First-principles data

DFT (LDA) predicts that Nb2TaCN2 [Imm2] has a computed band gap of 0.0 eV.
HSEsol gives ordered Al0.75In0.25N [P-43m] a computed band gap of 3.7 eV.
DFT (LDA) predicts that a (010) surface slab of Al2GaN3 (about 14 Å thick ({110} on the underlying cubic axes)) has a computed band gap of 2.4 eV.
DFT-PBEsol gives the (11-20) GaInBAs3 surface [P3m1] (3.9 Å film) a computed band gap of 1.5 eV.
HSEsol gives Rb3B2Ta3O12 [P-62m] a computed band gap of 4.0 eV.
DFT-PBE predicts that the (1 1 0) monoclinic Cr3Se4 surface (7.0 Å film) has a computed band gap of 0.0 eV.
DFT-PBEsol predicts that the (0 0 1) SrSi2 surface [P4332] (6.5 Å film) has a computed band gap of 0.0 eV. In experiments on bulk SrSi2 (P4332), the band gap is 0.04 eV (polycrystal, electrical transport).
hybrid DFT (HSE06) gives the (0001) Mo3KS3 surface [P63/m] (4.4 Å film) a computed band gap of 0.8 eV.
MS2 gives a 2D slab of graphite (C) [P63/mmc] (5 layers) a computed band gap of 0.0 eV. As measured, C (P63/mmc) has a band gap of 0.0 eV (film, 1 layer, electrical transport in field-effect transistors).
DFT (LDA) gives a 2D slab of GeBi2Se4 [R3m] (1 layer) a computed band gap of 0.0 eV.
HSE06@PBE gives the (1 1 1) vacancy-ordered double perovskite SnCs2Cl6 surface [Fm-3m] (6.2 Å film) a computed band gap of 4.4 eV. Experiment gives bulk SnCs2Cl6 (Fm-3m) an optical gap of 4.53 eV (powder, diffuse reflectance).
HSE06@PBE gives the (1 0 0) ordered Si1.5Ge0.5C surface [C2] (14.9 Å film) a computed band gap of 0.7 eV.